DFT results

Compound	Symmetry	System	Theory	Result	expt.
CrCa₁₉S₂₀	Aem2, #39	-	r2SCAN	crystallographic density D_x 2.65 g/cm³; energy above the convex hull of competing phases 21 meV atom⁻¹; cohesive energy of the solid 4.92 eV/atom	-
Al₅SrCsGe	P4/nmm, #129	-	r2SCAN+rVV10	calculated VBM–CBM gap 0.0 eV	-
Si: the Si(001) surface with 2 Br and 2 Si added, structure 12007f	-	-	r2SCAN	energy referenced to the starting point -0.43 eV	-
MgBaGe	P4/nmm, #129	(001) facet	PBE	specific surface energy 0.2 J m⁻²	-
Rh₃CeB₂	P6/mmm, #191	-	PBE	magnetization M 0.1 μB per atom	saturation moment per atom = 0.0617 μB (magnetization)
cubic lanthanum oxide fluoride	F4̄3m, #216	-	r2SCAN	atomic volume 16 Å^3/atom	LaOF (R-3m): volume = 15.96 Å³/atom (diffraction)
20 nm P-doped Si (4.6×10²⁰ cm⁻³) on In-doped Si (1×10¹⁸ cm⁻³) after annealing at 1200 °C for 0.0013 s	-	-	VASP (r2SCAN) with the Fermi model	R_□ 246 Ω/sq; surface active concentration C_act 28.3 10¹⁹ cm⁻³	-
TiCaN₂	P4/nmm, #129	-	r2SCAN	formation energy per atom -1.6 eV/atom	-
annealed Ge (top layer: 30 nm, Ga 4×10²⁰/cm³, substrate: P 1×10¹⁷/cm³, anneal: 550 °C, 4000 s)	-	-	VASP (r2SCAN) with the Fermi model	surface active concentration C_act 37.9 10¹⁹ cm⁻³	-
strontium pyrotantalate	Fd3̄m, #227	-	r2SCAN	crystallographic density D_x 7.16 g/cm³; energy above the convex hull of competing phases 56 meV atom⁻¹; cohesive energy of the solid 6.85 eV/atom	-
Al₈SrBa₃	P4/mmm, #123	-	r2SCAN	formation energy per atom -0.2 eV/atom	-
Zr₃AuN₂	Cmcm, #63	(010) facet	r2SCAN	specific surface energy 1.6 J m⁻²	-